Computed values

According to r2SCAN+D4, double perovskite TaAlCa2O6 has a static k value of 20.8. Experiment gives Ca(Al0.5Ta0.5)O3 (alloy, perovskite, P21/c) a static permittivity of 20 (ceramic, microwave frequency).
According to r2SCAN, cubic magnesium silicide [Fm-3m, #225] has a static k value of 19.3. Measurements on Mg2Si (Fm-3m) find a static permittivity of 20 (300 K, quoted from Madelung's handbook).